As measured, As (R-3m) has a volume of 21.33 Å³/atom (78 K, diffraction). arsenic (As) (C2/m) was studied in r²SCAN+D4, where its average volume per atom equals 21.9 A^3/atom.

Within DFT (LDA), Mg2SSe (I-42d) (-3% biaxial strain in the (001) plane) is found to have a calculated direct gap Eg,dir of 2.786 eV.

HgSeSi (Pmn21) was studied in DFT-PBEsol (remark: without LO-TO splitting), where its highest phonon wavenumber at q = 0 (without LO–TO splitting) equals 275 cm⁻¹.

Within PBEsol+DMFT, AgBTi (Cmcm) is found to have a max. long-lived d moment (PM state) of 0.116 Bohr magnetons, a maximum instantaneous local moment of a d shell of 1.592 Bohr magnetons and an effective mass enhancement of 1.121.

Within DFT-r2SCAN, Ge4Sc3Y (Cm) is found to have an average volume per atom of 20.0 A^3/atom.

Within DFT (LDA), LaNbO8Si2 (I-4m2) is found to have an average volume per atom of 11.5 A^3/atom.

As2La3P (P-3m1) was studied in DFT-PBEsol, where its lowest optical phonon frequency at Γ (imaginary shown as negative) equals 83.96 cm⁻¹.

Within SCAN+rVV10, PbSe6Sn5 (C2/m) is found to have an E_form of -0.40 eV/atom.